Simulation summary

MgCdZn2O4 (I-4), As substituting for O, 1 in 16 by HISS (remark: doubtful) => calculated width of the largest electronic gap close to E$_F$ 0.639 eV, net spin magnetization integrated over the cell 1 Bohr magnetons, highest spin moment of any atom 0.372 Bohr magnetons
zirconium orthosilicate (No. 141), chromium on the zirconium site, 1 of 6 replaced by DD-r²SCANH (remark: doubtful) => calculated width of the largest electronic gap close to E$_F$ 2.108 eV; vs experiment: undoped ZrSiO4 (I41/amd): band gap 7.1 eV (estimate from synchrotron-excited luminescence spectra)
ErAgW2O8 (C2/m), Mo substituting for W (4-fold site), 1 in 4 by HSE (remark: doubtful: the cell isn't fully relaxed) => calculated width of the largest electronic gap close to E$_F$ 4.165 eV, calculated energy gap between occupied and unoccupied states 4.165 eV, net spin magnetization integrated over the cell 6 Bohr magnetons, highest spin moment of any atom 2.976 Bohr magnetons
chalcopyrite zinc silicon diarsenide, titanium on the silicon site, doped with 25% titanium by HSE => calculated width of the largest electronic gap close to E$_F$ 1.530 eV, calculated energy gap between occupied and unoccupied states 1.530 eV; vs experiment: undoped ZnSiAs2 (chalcopyrite, I-42d): band gap 1.7 eV (300 K, direct)
ScMoO4F (C2/m) by r²SCANh => calculated width of the largest electronic gap close to E$_F$ 5.093 eV, calculated energy gap between occupied and unoccupied states 5.093 eV
AgAlO2 (P63/mmc), Li substituting for Ag, 1 in 8 by vdW-DF2 => calculated width of the largest electronic gap close to E$_F$ 1.918 eV, calculated energy gap between occupied and unoccupied states 1.918 eV; vs experiment: AgAlO2 (Pna21): optical gap 2.95 eV (at an unstated temperature, on a powder)
Cu$_2$InBS$_4$ (No. 82), arsenic on the sulfur site, 1 of 20 replaced by HSE => calculated width of the largest electronic gap close to E$_F$ 1.317 eV, calculated energy gap between occupied and unoccupied states 0.680 eV, net spin magnetization integrated over the cell 1 Bohr magnetons, highest spin moment of any atom 0.174 Bohr magnetons
Mg$_3$VO$_4$ (No. 13), neutral oxygen vacancy (next to 4 Mg and 2 V), periodic cell with 32 atoms by GW (G0W0 from r²SCAN) => calculated width of the largest electronic gap close to E$_F$ 3.222 eV, calculated energy gap between occupied and unoccupied states 3.222 eV
zinc orthosilicate (No. 164) by GGA-PBEsol => calculated width of the largest electronic gap close to E$_F$ 2.336 eV, calculated energy gap between occupied and unoccupied states 2.336 eV; vs experiment: Zn2SiO4 (willemite, R-3): band gap 5.4 eV
Sn3Pt2S10 (P-3m1) by HSE06+D3(BJ) => calculated width of the largest electronic gap close to E$_F$ 1.123 eV, calculated energy gap between occupied and unoccupied states 1.123 eV
Hg$_3$ZnTe$_4$ (No. 160), indium on the mercury site (site 3 of 3), 1 of 12 replaced by HSE => calculated width of the largest electronic gap close to E$_F$ 0.225 eV, calculated energy gap between occupied and unoccupied states 0.000 eV
zinc metagermanate (No. 62), cadmium on the zinc site, 1 of 8 replaced by SOGGA11 => calculated width of the largest electronic gap close to E$_F$ 2.131 eV, calculated energy gap between occupied and unoccupied states 2.131 eV
magnesium aluminum oxide spinel (No. 227), copper on the magnesium site, doped with 25% copper by DD-r²SCANH (remark: doubtful: the cells may differ in a second way, such as a distortion that only some of them made, so their differences needn't come from the stated change) => calculated width of the largest electronic gap close to E$_F$ 6.409 eV, calculated energy gap between occupied and unoccupied states 6.409 eV
Ba4Ta2O9 (P63/m), Re substituting for Ta, 1 in 4 by r²SCAN+D3(BJ) => calculated width of the largest electronic gap close to E$_F$ 2.419 eV, calculated energy gap between occupied and unoccupied states 0.000 eV
FrMnCl$_3$ (No. 194), bismuth on the manganese site, 1 of 6 replaced by HSE => calculated width of the largest electronic gap close to E$_F$ 2.218 eV, calculated energy gap between occupied and unoccupied states 1.950 eV, net spin magnetization integrated over the cell 24 Bohr magnetons, highest spin moment of any atom 4.563 Bohr magnetons
Mg$_3$CdF$_8$ (No. 65), neutral magnesium vacancy (site 2 of 2), periodic cell with 24 atoms by HSE => calculated width of the largest electronic gap close to E$_F$ 6.152 eV, calculated energy gap between occupied and unoccupied states 0.265 eV, net spin magnetization integrated over the cell 2 Bohr magnetons, highest spin moment of any atom 0.474 Bohr magnetons
Y$_5$ScN$_6$ (No. 12), lanthanum on the yttrium site (site 3 of 3), 1 of 15 replaced by r²SCAN => calculated width of the largest electronic gap close to E$_F$ 0.600 eV, calculated energy gap between occupied and unoccupied states 0.600 eV
Li$_2$Ba$_2$ZrS$_5$ (No. 12) by DD-r²SCANH => calculated width of the largest electronic gap close to E$_F$ 2.439 eV, calculated energy gap between occupied and unoccupied states 2.439 eV
RbSb (No. 14), silicon on the antimony site (8-fold site), 1 of 16 replaced by LDA (remark: doubtful) => calculated width of the largest electronic gap close to E$_F$ 0.205 eV; vs experiment: undoped RbSb (phase not stated): band gap 0.88 eV
chalcopyrite silver indium diselenide, sodium on the silver site, 1 of 8 replaced by evGW@r²SCAN => calculated width of the largest electronic gap close to E$_F$ 0.716 eV, calculated energy gap between occupied and unoccupied states 0.716 eV; vs experiment: undoped AgInSe2 (chalcopyrite, I-42d): band gap 1.23 eV (200 K, optical absorption)
CdHgC$_4$N$_4$Se$_4$ (No. 1), iodine on the selenium site, 1 of 8 replaced by DSH => calculated width of the largest electronic gap close to E$_F$ 1.732 eV, calculated energy gap between occupied and unoccupied states 1.672 eV, net spin magnetization integrated over the cell 1 Bohr magnetons, highest spin moment of any atom 0.324 Bohr magnetons
Na$_5$NpO$_6$ (No. 12) by HSE03 => calculated width of the largest electronic gap close to E$_F$ 2.976 eV, calculated energy gap between occupied and unoccupied states 2.976 eV
Cs$_2$ZnPo$_2$ (No. 15), rubidium on the cesium site, 1 of 12 replaced by LDA => calculated width of the largest electronic gap close to E$_F$ 1.153 eV, calculated energy gap between occupied and unoccupied states 1.153 eV
elpasolite cesium sodium lanthanum chloride by GGA-PBEsol => calculated width of the largest electronic gap close to E$_F$ 5.079 eV, calculated energy gap between occupied and unoccupied states 5.079 eV
GaAl7As4Sb4 (R3m) by GGA-PBEsol => calculated width of the largest electronic gap close to E$_F$ 0.418 eV, calculated energy gap between occupied and unoccupied states 0.418 eV
CaZnO$_2$ (No. 62), bismuth on the calcium site, 1 of 8 replaced by LDA => calculated width of the largest electronic gap close to E$_F$ 2.194 eV, calculated energy gap between occupied and unoccupied states 0.000 eV
ZrSnSe$_4$ (No. 82), antimony on the tin site, 1 of 5 replaced by HSEsol => calculated width of the largest electronic gap close to E$_F$ 0.988 eV, calculated energy gap between occupied and unoccupied states 0.292 eV, net spin magnetization integrated over the cell 1 Bohr magnetons, highest spin moment of any atom 0.099 Bohr magnetons
Lu2SiO5 (P21/c) by DD-r²SCANH => calculated width of the largest electronic gap close to E$_F$ 7.750 eV, calculated energy gap between occupied and unoccupied states 7.750 eV; vs experiment: Lu2SiO5 (C2/c): optical gap 6.6 eV (8 K)
CSiO$_4$ (No. 4), gallium on the carbon site, 1 of 4 replaced by r²SCAN => calculated width of the largest electronic gap close to E$_F$ 5.262 eV, calculated energy gap between occupied and unoccupied states 0.473 eV
AsOF (P21/c), P substituting for As, 1 in 8 by HSE06+D3 => calculated width of the largest electronic gap close to E$_F$ 5.098 eV, calculated energy gap between occupied and unoccupied states 5.098 eV
MgCoF$_5$ (No. 15), neutral cobalt vacancy, periodic cell with 28 atoms by r²SCAN (remark: not the ground state) => calculated width of the largest electronic gap close to E$_F$ 0.384 eV, calculated energy gap between occupied and unoccupied states 0.000 eV
AgCo2GaF8 (Cmmm) by HSE (remark: not the ground state) => calculated width of the largest electronic gap close to E$_F$ 3.430 eV, calculated energy gap between occupied and unoccupied states 3.430 eV, highest spin moment of any atom 2.728 Bohr magnetons